Simulation summary

Q: What does r2SCANh give for wurtzite LaN [P6_3mc]?
A: The calculated bandgap energy is 2.13 eV.

Q: What does DFT-PBEsol give for Cs2Ge2O3 [R-3m] (using the Cs2Sn2O3 cell parameters)?
A: The calculated bandgap energy is 0.35 eV.

Q: What does HSE12s give for YCo2B2 [Fddd]?
A: The calculated bandgap energy is 0.00 eV.

Task: estimate the GAM result for HfScTi2P2 [P4mm].
Answer: calculated bandgap energy 0.00 eV

Task: estimate the DFT-HSE06 result for RbBeCl3 [Cmc2_1] (uniaxial strain ∥ [001]: +1.6%).
Answer: calculated bandgap energy 6.70 eV

Task: estimate the HSE12s result for LiBa2CuAs2 [P-6m2] (using the LiBa2CuSb2 cell parameters).
Answer: calculated bandgap energy 0.76 eV

Q: What does DFT-PBEsol give for GaAl2N3 [I4/mmm]?
A: The calculated bandgap energy is 2.54 eV.
As measured, GaAl2N3 (alloy, P63mc) has a band gap of 4.87 eV (film, optical transmittance and reflectance).

Task: estimate the LC-ωPBE result for Li3LaAs2 [P-3m1].
Answer: calculated bandgap energy 4.87 eV

Task: estimate the DFT-HSE06 result for Cu2CdSiSTe3 [Cm].
Answer: calculated bandgap energy 1.36 eV

Q: What does sX-LDA give for AuC4N3 [Ima2]?
A: The calculated bandgap energy is 4.27 eV.

Q: What does DFT-HSE06 give for BeInAlTe2Se2 [C2]?
A: The calculated bandgap energy is 1.56 eV.

Q: What does r2SCAN+D3(BJ) give for YScCu2Si2 [Imm2]?
A: The calculated bandgap energy is 0.00 eV.

Task: estimate the HISS+SOC result for Ta2GaC MAX phase (+2.4% (0001) biaxial strain).
Answer: calculated bandgap energy 0.00 eV

Task: estimate the DD-r2SCANH result for LuO2 [C2/m].
Answer: calculated bandgap energy 7.06 eV

Q: What does DSH give for In4GaP4As [I-4m2] (under 0.5 GPa)?
A: The calculated bandgap energy is 1.36 eV.

Task: estimate the DFT-HSE06 result for monoclinic HfO2 ([001], [010] shear strain component = +3.38%).
Answer: calculated bandgap energy 5.64 eV
In experiments on unstrained HfO2 (monoclinic, P21/c), the band gap is 6.0 eV (approximate).